Simulation summary

formula; symmetry; case; functional; V/N [Å³ per atom]; measured
BaBiCuTe2Se; Cmc21; -; PET-OMat-S (machine-learned potential); 31.3; -
Al2GeMn; Cmcm; spins alternating (001) planes; MS1; 14.7; -
Ga8Pt6Si; R-3; -; HSE06 hybrid DFT; 16.3; -
Ba2SnZn7; P-4m2; -; r2SCAN meta-GGA; 22.7; -
AuSTeY; R-3m; -; rev-vdW-DF2; 26.6; -
PbSnTe2; P4/mmm; -1.5% biaxial strain in the (001) plane; PET-MAD-S 1.6 (machine-learned potential); 32.9; -
CaGaIrSn; Cmc21; at 1.5 GPa; SevenNet-0 (machine-learned potential); 20.6; -
ScIrTiSi2; C2/m; -; r2SCAN meta-GGA; 16.0; -
2H graphite (C); -; +1.5% uniaxial strain along [1-100]; DFT-LDA; 8.4; unstrained C (P63/mmc): volume 8.82 Å³/atom (diffraction)
β-MoSi2; -; +1.6% biaxial strain in the (10-10) plane; PET-OMat-S+D3(BJ) (machine-learned potential); 13.4; unstrained MoSi2 (I4/mmm): volume 13.42 Å³/atom (diffraction)
F6Mn2Pb; P-31m; spins alternating (0001) planes; r2SCAN meta-GGA; 15.4; -
O3Y2; Pbca; -; r2SCAN meta-GGA; 14.3; O3Y2 (Ia-3): volume 14.89 Å³/atom (diffraction)
S3SrY2; P-3m1; started as P-3m1 (form 1); r2SCAN-L; 22.6; -
Ca2Cu2LaLuSe6; Pm; -; SevenNet-l3i5 (machine-learned potential); 25.0; -
Ge3IrSr; I4mm; +1.5% uniaxial strain along [110]; MACE-MPA-0 (machine-learned potential); 20.8; -
Ag2Ba2InS2Se4Y; C2/m; +1.5% uniaxial strain along [100]; HSE06 hybrid DFT; 25.9; -